Computed values

Na2ScInBr6 (sodium scandium indium bromide) (R3) | DFT-r2SCAN (remark: without LO-TO splitting) | maximum zone-center phonon frequency (no LO-TO splitting) 231 1/cm
Pt3Cu2 (R-3m), at 8 GPa | DFT-HSE06 (remark: without LO-TO splitting) | maximum zone-center phonon frequency (no LO-TO splitting) 252 1/cm
alpha-quartz silica (P3_221), -1% equibiaxial strain in (0001) | DFT-PBEsol (remark: without LO-TO splitting) | maximum zone-center phonon frequency (no LO-TO splitting) 1132 1/cm [expt.: unstrained SiO2 (P3221): highest zone-centre phonon 1157 cm⁻¹ (1.5 K, infrared reflectivity fit)]
Sr-Pt-Zn compound Sr2PtZn (R3m) | DFT-HSE06 (remark: without LO-TO splitting) | maximum zone-center phonon frequency (no LO-TO splitting) 183 1/cm